Simulation summary

formula; space group; theory; remark; net spin moment [μB per atom]; measured
La₄FeSb₂S₁₀; Pbcm; revPBE+D3; in its own antiferromagnetic order; 0.00; -
filled skutterudite PrRu₄P₁₂; -; vdW-DF3-opt2; 4f moments left out; 0.00; -
VAu2; Cmcm; BLYP; in its own antiferromagnetic order; 0.00; -
beta-MnS; -; r2SCAN0; in its own antiferromagnetic order; 0.00; -
Ni2TiSn; Fm-3m; optB86b-vdW; -; 0.00; -
tetragonal KO2; I4/mmm; revTPSS; in its own antiferromagnetic order; 0.00; -
Mn₃Ta₂O₈; I4₁/a; r2SCAN+rVV10; in its own antiferromagnetic order; 0.00; -
CrB; Cmcm; DFT (PBE); -; 0.00; -
MnP-type CoP; -; PBE+D3; -; 0.00; -
full-Heusler Ru₂VSi; -; r2SCAN+rVV10; in its own antiferromagnetic order; 0.00; -
monoclinic CrCl₃; -; SCAN; -; 0.75; CrCl3 (rhombohedral low-temperature phase, R-3): saturation moment per atom = 0.75 μB (in a saturating field, 2 K, magnetization)
C15 HfV₂; Fd-3m; vdW-DF2; -; 0.00; -
alpha-Ti₂O₃; -; LAK; in its own antiferromagnetic order; 0.00; -
cubic CoSe2; Pa-3; BLYP; -; 0.33; -
CeWO₄Cl; Pc; BLYP; -; 0.04; -
B19 TiPt; Pmma; vdW-DF2; -; 0.00; -